ordered MgS0.6Se0.4 (No. 160) was studied in MACE-MPA-0 (machine-learned potential), where its incompressibility equals 52 GPa.

CdHgTe2 (P3m1) was studied in PW91, where its incompressibility equals 37 GPa.

Within r2SCAN+SOC, antiperovskite Sr3NBi is found to have an incompressibility of 47 GPa.

In experiments on unstrained CdSe (wurtzite, P63mc), the bulk modulus is 53 GPa. Within optB88-vdW, cadmium(II) selenide (No. 216) (same cell size and shape as CdS) is found to have an incompressibility of 85 GPa.

SnGe4Si (No. 156) was studied in MACE-MPA-0 (machine-learned potential), where its incompressibility equals 65 GPa.

Within GGA-PBE, cubic perovskite AlBiO3 (Pm-3m) is found to have an incompressibility of 189 GPa.

Within PET-OMat-S (machine-learned potential), HfSc2Fe (No. 123) is found to have an incompressibility of 82 GPa.

Experiment gives unstrained InSb (zincblende, F-43m) a bulk modulus of 46 GPa. Within LDA, InSb (Fm-3m) (on the lattice of InAs) is found to have an incompressibility of 143 GPa.

Hg2AsCl (No. 160) was studied in LDA, where its incompressibility equals 39 GPa.

Within MACE-MPA-0 (machine-learned potential), CdHg2Te3 (No. 156) is found to have an incompressibility of 36 GPa.

Within EAM (force field), Co4Cu3Al7 (No. 156) (remark: doubtful: it relaxed to a cell whose proportions differ from the given one's by over 8%) is found to have an incompressibility of 81 GPa.

Li6SiWSe8 (P-42m) was studied in PET-OMAD-S (machine-learned potential), where its incompressibility equals 9 GPa.